Calculated properties

We ran LDA on Cu₄ScInAl₂S₄Se₄ (space group C2) (-2% equibiaxial strain in (100)) and found that its calculated band gap is 0.99 eV.
We ran TM on Sc₂FeTl₄Sn₂ (space group I4/mmm) (remark: doubtful: the cell isn't fully relaxed) and found that its calculated band gap is 0.00 eV.
When SrAg2S2 (space group I41/amd) (+1.5% uniaxial strain along [100]) is calculated with vdW-DF-cx, the calculated band gap is 2.17 eV.
We ran r2SCAN on KBe₂BO₃F₂ (space group R3̄c) (strained +6.75% in shear between [112̄0] and [0001]) and found that its calculated band gap is 6.94 eV. In experiments on unstrained KBe2BO3F2 (R32), the optical gap is 9.7 eV (7 K, lowest).
When ZrSSe (space group Cm) (cell parameters taken from MoSSe) is calculated with rev-vdW-DF2, the calculated band gap is 0.00 eV. Experiment gives ZrSSe (P-3m1) a band gap of 1.46 eV (single crystal, n-type, approximate).
When CdTe (space group R3m) is calculated with PBE0-1/3, the calculated band gap is 2.72 eV. As measured, CdTe (cubic, F-43m) has a band gap of 1.45 eV.
We ran BLYP on SrLaAgSTe₂ (space group Cmcm) and found that its calculated band gap is 1.15 eV.
When α-GeSe (space group Pnma) ((001) biaxial strain, ε∥ = +3%, ε⊥ = 0) is calculated with rev-vdW-DF2, the calculated band gap is 0.83 eV. As measured, unstrained GeSe (Pnma) has a band gap of 1.08 eV (indirect).
We ran HSE06 on Tl4Bi3Sb (space group I4/mmm) and found that its calculated band gap is 0.00 eV.
When Ni3AuZn (space group C2/c) is calculated with HSE06, the calculated band gap is 0.00 eV.
We ran HSE06 on SrCa₅Pt₃Li₃ (space group Cm) (at a pressure of 1 GPa) and found that its calculated band gap is 0.00 eV.
We ran HSE06 on Ag₃SiTe₄ (space group I4̄2m) and found that its calculated band gap is 0.00 eV.
We ran HSE06 on MoWPt₄ (space group C2/m) (+1.6% equibiaxial strain in (100)) and found that its calculated band gap is 0.00 eV.
We ran optB88-vdW on GeBi2Te4 (space group R-3m) and found that its calculated band gap is 0.66 eV. In experiments on it, the band gap is 0.2 eV.
We ran PBEsol on Ba₂Al₇Sn (space group P4̄m2) (cell parameters taken from Ba₂Ga₇Sn) and found that its calculated band gap is 0.00 eV.
When Ni₃In (space group Pm3̄m) (strained +4.5% in shear between [001] and [110]) is calculated with HSE06, the calculated band gap is 0.00 eV. Measurements on unstrained Ni3In (P63/mmc) find a band gap of 0 eV (a metal, no gap).
We ran HSE06 on Cd₂SnS₃ (space group Immm) (cell parameters taken from Pb₂SnS₃) and found that its calculated band gap is 0.59 eV.
We ran HSE06 on GePb₈C₃ (space group P3m1) (-1% equibiaxial strain in (0001)) and found that its calculated band gap is 0.00 eV.
We ran HSE06+D3 on C₄H₁₂Br₆O₄Ta₂ (space group P1̄) (-1.5% equibiaxial strain in (001)) and found that its calculated band gap is 3.60 eV.
When LiCaBi (space group P6₃/mmc) is calculated with PBEsol, the calculated band gap is 0.00 eV.
When Tl₂SnSeTe (space group P2₁/m) (cell parameters taken from K₂SnSeTe) is calculated with HSE06, the calculated band gap is 0.87 eV.
When Pd4Ag2ZnGa (space group P4/mmm) (on the lattice of Pd4Ag2ZnHg) is calculated with rMS-RPBEl, the calculated band gap is 0.00 eV.
We ran M06-HF on Sn4S3Te (space group Amm2) (on the lattice of Pb4S3Te) (remark: doubtful) and found that its calculated band gap is 3.80 eV.
We ran PBE0-1/3 on C22H14N2O2S (space group C2/c) (+0.8% biaxial strain in the (100) plane) and found that its calculated band gap is 3.83 eV.